{"compound": "Sc6Os7Al16", "space_group": "Fm-3m", "system": "(331) facet", "method": "r2SCAN meta-GGA", "surface energy [J/m²]": 1.93}
{"compound": "Ni3Cu", "space_group": "I4/mmm", "method": "r2SCAN meta-GGA", "bulk modulus [GPa]": 205}
{"compound": "Mo5O12", "space_group": "Ia-3d", "method": "r2SCAN+U", "density [g/cm³]": 3.91}
{"compound": "Cu5O4", "space_group": "P-1", "method": "r2SCAN+U", "volume [Å³ per atom]": 10.8}
{"compound": "Nd(CN2)F", "space_group": "P-6m2", "method": "r2SCANh", "remark": "4f moments left out", "magnetic moment [μB per atom]": 0.00}
{"compound": "ZrSiSe4", "space_group": "I41/acd", "method": "r2SCAN+rVV10", "magnetic moment [μB per atom]": 0.00}
{"compound": "CsCuF4", "space_group": "I4/mcm", "method": "PBE0", "calculated least direct gap [eV]": 5.06, "density [g/cm³]": 3.63, "energy above competing phases [meV/atom]": -3}
{"compound": "CuAl2O4", "space_group": "I41/amd", "method": "HSE06 hybrid DFT", "volume [Å³ per atom]": 9.3, "experiment": "CuAl2O4 (Fd-3m): volume 9.33 Å³/atom (diffraction)"}
{"compound": "SrCaScO3Cl", "space_group": "P4/nmm", "method": "r2SCAN+rVV10", "density [g/cm³]": 3.87, "energy above competing phases [meV/atom]": 64, "cohesive energy [eV/atom]": 5.97}
{"compound": "Al2VO4", "space_group": "P4122", "method": "HSE06 hybrid DFT", "calculated least direct gap [eV]": 3.17, "density [g/cm³]": 4.22, "energy above competing phases [meV/atom]": 3}
{"compound": "Ag2MoS4", "space_group": "I-42m", "method": "r2SCAN meta-GGA", "magnetic moment [μB per atom]": 0.00}
{"compound": "Cu2ZnMn(AsO4)2", "space_group": "C2/m", "method": "HSE06 hybrid DFT", "volume [Å³ per atom]": 11.5}
{"compound": "SrSc2O4", "space_group": "Cmcm", "system": "no spin", "method": "r2SCAN meta-GGA", "volume [Å³ per atom]": 12.6}
{"compound": "Fe2RuP4", "space_group": "Pmn21", "method": "r2SCAN+rVV10", "density [g/cm³]": 6.33, "cohesive energy [eV/atom]": 4.89, "states at Fermi level [per eV per atom]": 0.04}
{"compound": "Ni2SnRuO6", "space_group": "P-1", "method": "r2SCAN+U+rVV10", "volume [Å³ per atom]": 10.6}
{"compound": "Fe2Ni", "space_group": "I4/mmm", "method": "DFT (PBEsol)", "volume [Å³ per atom]": 10.8}